Simulation summary

GGA-PBE predicts that Mn3Cu9La2P7 (space group Pm) has a largest spin moment on one atom of 3.670 μB.
WC predicts that Bi2AlFeO6 (space group R3) (+3% uniaxial strain along [0001], other dimensions held) (remark: not the ground state) has a largest spin moment on one atom of 3.698 μB, an energy relative to the unstrained cell of 5.987 meV/atom and a uniaxial stress, positive in tension of 5.186 GPa.
GGA-PBE predicts that Co8YLuC8 (space group P-4m2) has a largest spin moment on one atom of 0.000 μB.
GGA-PBEsol predicts that NiAs-type manganese(II) selenide has a largest spin moment on one atom of 3.917 μB.
HSEsol predicts that VSn2S5Se (space group P3m1) (-2.4% uniaxial strain along [1-100]) has a largest spin moment on one atom of 1.448 μB.
HSE gives ReSnS3Se (space group P3m1) a largest spin moment on one atom of 2.042 μB.
PBE+U gives Cr2V3Sr5O15 (space group P-3m1) a largest spin moment on one atom of 2.820 μB.
GGA-PBE gives tetragonal cerium orthovanadate (space group I41/amd) (+1.6% biaxial strain parallel to (100)) a largest spin moment on one atom of 0.798 μB, an energy relative to the unstrained cell of 5.539 meV/atom and a mean in-plane stress, positive in tension of 3.916 GPa.
WC gives NiO (nickel monoxide) (space group R-3m) a largest spin moment on one atom of 1.295 μB. When it is measured, the ordered moment is 2 μB (rhombohedral, for Ni, neutron diffraction).
PBE+U predicts that CuFe2Sb2O8 (space group P-1) has a largest spin moment on one atom of 3.710 μB.
r²SCAN predicts that double perovskite ReFeCa2O6 has a largest spin moment on one atom of 3.850 μB. When it is measured, the ordered moment is 4.2 μB (monoclinic double perovskite, low-temperature phase 2, for Fe, 2 K, neutron powder diffraction).
LDA gives CrBr2 (chromium dibromide) (space group P42/mnm) a largest spin moment on one atom of 3.501 μB.
PBE+U predicts that CaNi2SnO6 (space group Amm2) has a largest spin moment on one atom of 1.440 μB.
GGA-PBE gives Cr5MnSb3 (space group Imm2) a largest spin moment on one atom of 3.670 μB.
GGA-PBEsol gives scheelite-type potassium tetraoxoruthenate(VII) (+1.5% biaxial strain parallel to (110)) a largest spin moment on one atom of 0.358 μB and a mean in-plane stress, positive in tension of 0.607 GPa. As measured, unstrained KRuO4 (I41/a) has an ordered moment of 0.57 μB (for Ru, 3.5 K, neutron powder diffraction).
RPBE predicts that hexagonal Gd2O3 (space group P-3m1) has a largest spin moment on one atom of 6.991 μB.
r²SCAN gives CoRh2O4 (cobalt rhodium oxide) (space group Fd-3m) (-1% biaxial strain parallel to (001)) a largest spin moment on one atom of 2.550 μB, an energy relative to the unstrained cell of 1.958 meV/atom and a mean in-plane stress, positive in tension of -2.565 GPa. As measured, CoRh2O4 (Fd-3m) has an ordered moment of 3.11 μB (for Co, at 4 K, by neutron diffraction, on a powder).
GGA-PBEsol predicts that Gd2O2Se (space group P-3m1) (+0.75% uniaxial strain along [0001]) has a largest spin moment on one atom of 6.782 μB, an energy relative to the unstrained cell of 0.475 meV/atom and a uniaxial stress, positive in tension of 1.135 GPa.
r²SCAN gives NbFeNi2O6 (space group R3) a largest spin moment on one atom of 4.080 μB.
GGA-PBE gives manganosite (manganese monoxide) (remark: not the ground state; doubtful) a largest spin moment on one atom of 4.061 μB. In the lab, it shows an ordered moment of 5 μB (for Mn, neutron diffraction).
r2SCAN+D3(BJ)-ATM gives GaTiLa2O6 (space group P4/mmm) (under 15 GPa pressure) a largest spin moment on one atom of 0.356 μB.
r2SCAN0 predicts that MnCdTe2 (space group Cm) has a largest spin moment on one atom of 4.502 μB.
GGA-PBEsol predicts that wolframite nickel(II) tungstate (-3.6% [001] uniaxial strain, lateral dimensions fixed) has a largest spin moment on one atom of 1.487 μB, an energy relative to the unstrained cell of 15.73 meV/atom and a uniaxial stress, positive in tension of -13.21 GPa. Measurements on NiWO4 (P2/c) find an ordered moment of 2.25 μB (for Ni, by neutron diffraction, on a single crystal).
PBE+U gives Cr3V2Sr5O14 (space group P1) a largest spin moment on one atom of 2.860 μB.